monoclinic CdMnO7V2 (No. 5)
functional: PET-OMat-S (machine-learned potential)
cell volume per atom: 14 A^3/atom

tetragonal MoNTi (No. 109)
functional: MACE-MPA-0 (machine-learned potential)
cell volume per atom: 12 A^3/atom

rhombohedral AlGaN2 (No. 160)
functional: DFT-PBEsol
cell volume per atom: 11 A^3/atom

rhombohedral Fe2O3 (No. 167)
functional: CHGNet 0.3.0 (machine-learned potential)
cell volume per atom: 11 A^3/atom
experiment: Fe2O3 (C2/c): volume = 10.07 Å³/atom (293 K, diffraction)

trigonal Al6CoNi2 (No. 162)
functional: MEAM (force field)
cell volume per atom: 14 A^3/atom

cubic Hg4SSe3 (No. 215)
functional: AM05
cell volume per atom: 29 A^3/atom

tetragonal BaHf2O6Sr (No. 123)
functional: DFT-PBE
cell volume per atom: 15 A^3/atom

tetragonal HgLi2Mg (No. 123)
functional: DFT-PBE
cell volume per atom: 19 A^3/atom

tetragonal Ca2OPbSr (No. 123)
functional: DFT-PBEsol
cell volume per atom: 24 A^3/atom

trigonal C3NbTa2 (No. 164)
functional: DFT-PBEsol
cell volume per atom: 11 A^3/atom

GeSi2C2Sn (P3m1)
functional: DFT-PBE
cell volume per atom: 16 A^3/atom

monoclinic Ag (No. 12)
functional: PET-MAD-S 1.6 (machine-learned potential)
cell volume per atom: 17 A^3/atom
experiment: Ag (Fm-3m): volume = 17.06 Å³/atom (diffraction)

tetragonal PdPtS2 (No. 98)
functional: MACE-MPA-0 (machine-learned potential)
cell volume per atom: 19 A^3/atom

monoclinic Mo2ReS6 (No. 8)
functional: PBE+D3(BJ)
cell volume per atom: 17 A^3/atom

monoclinic Ag3Zn (No. 12)
functional: DFT (LDA)
cell volume per atom: 15 A^3/atom

orthorhombic AlAs2Ga3P2 (No. 42)
functional: GFN1-xTB (tight binding)
cell volume per atom: 23 A^3/atom

rhombohedral AsISn2 (No. 166)
functional: DFT (LDA)
cell volume per atom: 29 A^3/atom

tetragonal GeO4Sn (No. 119)
functional: CHGNet 0.3.0 (machine-learned potential)
cell volume per atom: 13 A^3/atom

orthorhombic Al18Ta4TiW (No. 65)
functional: DFT-r2SCAN
cell volume per atom: 15 A^3/atom

hexagonal Fe3Ge2Hf3Pb (No. 189)
functional: DFT-PBE
cell volume per atom: 17 A^3/atom

C40 NbSi2
functional: PET-OMAD-S (machine-learned potential)
cell volume per atom: 14 A^3/atom
experiment: volume = 14.60 Å³/atom (diffraction)

trigonal InN3Sc2 (No. 164)
functional: MACE-MPA-0 (machine-learned potential)
cell volume per atom: 12 A^3/atom

TiO2 (P42/nmc)
functional: DFT-PBEsol
cell volume per atom: 10 A^3/atom
experiment: TiO2 (P42/mnm): volume = 10.41 Å³/atom (diffraction)

monoclinic Ge2MoSi2Ti (No. 5)
functional: PET-MAD-S 1.6 (machine-learned potential)
cell volume per atom: 14 A^3/atom

orthorhombic CdHgTe3Zn (No. 44)
functional: PET-OMAD-S+D3(BJ) (machine-learned potential)
cell volume per atom: 31 A^3/atom

tetragonal Br5Cs2GeIPb (No. 107)
functional: PET-OMat-S (machine-learned potential)
cell volume per atom: 41 A^3/atom

Ga3AlInAsSb4 (Cm)
functional: DFT-PBEsol
cell volume per atom: 28 A^3/atom

HgZnSe2 (P3m1)
functional: DFT-PBEsol
cell volume per atom: 26 A^3/atom

monoclinic Mg2S3Te3Zn4 (No. 8)
functional: DFT-PBEsol
cell volume per atom: 25 A^3/atom

1T-PtSe2
functional: PBE+D3(BJ)
cell volume per atom: 20 A^3/atom
experiment: volume = 20.18 Å³/atom (diffraction)

rhombohedral Cd3SeTe3Zn (No. 160)
functional: DFT-PBEsol
cell volume per atom: 31 A^3/atom

trigonal C2Si2SnTa (No. 156)
functional: PET-OMat-S (machine-learned potential)
cell volume per atom: 14 A^3/atom